First-principles data

monoclinic GaAlSe₃ (#12) by PBE0@PBE → calculated smallest direct gap 1.561 eV
2H-elemental silicon, -1.2% uniaxial strain along [1-100] by GW (G0W0 from PBE) → calculated smallest direct gap 1.647 eV; vs experimental value: unstrained Si (Fd-3m): smallest direct gap = 3.4 eV (298 K, at Γ)
cubic caesium hexafluoroaluminate, -1% uniaxial strain along [110] by PBE0@PBE → calculated smallest direct gap 9.605 eV
cubic ordered BeSe₀.₇₅S₀.₂₅ (#215), -3% biaxial strain in the (111) plane, other dimensions held by GGA-PBE → calculated smallest direct gap 2.342 eV
ZrHfO4 (C2/m) by HSE06 hybrid DFT → calculated smallest direct gap 6.051 eV
rhombohedral Cs₂HfCl₃Br₃ (#160), at 3 GPa by GGA-PBEsol → calculated smallest direct gap 3.083 eV
rhombohedral ordered In₀.₅Ga₀.₅AlO₃ (#146), -2.4% biaxial strain in the (0001) plane by HSE06@PBE → calculated smallest direct gap 5.033 eV
AlGaN2 (P3m1) by GGA-PBE → calculated smallest direct gap 3.051 eV
tetragonal Tl₂CdSnTe₄ (#121), +1.5% uniaxial strain along [110] by GGA-PBE → calculated smallest direct gap 0.607 eV
ilmenite-type LiNbO3 (R-3), -0.75% biaxial strain in the (0001) plane by DFT-LDA → calculated smallest direct gap 3.880 eV; vs experimental value: unstrained LiNbO3 (R3c): smallest direct gap = 4.3 eV (single crystal, 298 K, direct transition)
tetragonal ordered PbS₀.₅Se₀.₅ (#123), -2.4% biaxial strain in the (110) plane by HSE06 hybrid DFT → calculated smallest direct gap 0.234 eV; vs experimental value: unstrained PbS0.5Se0.5 (alloy, Fm-3m): band gap = 0.33 eV (300 K)
monoclinic WSTe (#6), +1% biaxial strain in the (001) plane by PBE0@PBE → calculated smallest direct gap 1.700 eV